DFT results

rhombohedral LiAsF6 in R-3, rhombohedral, (0001) biaxial strain, ε = -0.8% by r2SCAN (remark: doubtful: two programs disagree under PBEsol) -> average volume per atom 11.1 Å³/atom
cubic Cs2S in Fm-3m, cubic by LDA -> average volume per atom 40.3 Å³/atom [expt.: Cs2S (Pnma): volume 39.93 Å³/atom (diffraction)]
orthorhombic YCoGa4 in Cmcm, orthorhombic by PBE -> average volume per atom 17.2 Å³/atom
orthorhombic ordered Sc0.25In0.5Al0.25N in Pmm2, orthorhombic by PET-OMat-S (machine-learned potential) -> average volume per atom 11.6 Å³/atom
KInClBr in P4mm, +2% biaxial strain in the (100) plane by PBEsol -> average volume per atom 28.7 Å³/atom
tetragonal K2SnBr6 in P4/mnc by PBE -> average volume per atom 35.5 Å³/atom
monoclinic ordered Hf0.25Zr0.75Si in Pm, monoclinic by PET-MAD-S 1.6 (machine-learned potential) -> average volume per atom 17.5 Å³/atom
cubic K3W4O12 in Im-3m, cubic, under an applied pressure of 16 GPa by PBEsol -> average volume per atom 11.6 Å³/atom